Calculated properties

r²SCAN run on Pr3Ta3N8 (space group P21/c, monoclinic) finished: volume = 13.9 Å³/atom
r²SCAN run on CaMgTe2 (space group R-3m) finished: volume = 29.3 Å³/atom
r2SCAN+rVV10 run on PdSb2(PO4)2(P2O7)2 (space group R-3, rhombohedral) finished: volume = 12.5 Å³/atom
HSEsol run on PrAg16Ga8Al7Se32 (space group P1, triclinic) finished: volume = 24.5 Å³/atom
HSE run on NaAgAl2F8 (space group P21/m, monoclinic) finished: volume = 12.4 Å³/atom
r²SCAN run on RbAsSe2 (space group P21/c, monoclinic) finished: volume = 32.6 Å³/atom; vs experimental value: RbAsSe2 (C2/c): volume 32.94 Å³/atom (diffraction)
HSEsol run on GdAg8Hg16Ga7S32 (space group P-42m) finished: volume = 23.4 Å³/atom
r²SCAN run on Mn3B (space group P42/n) finished: volume = 10.3 Å³/atom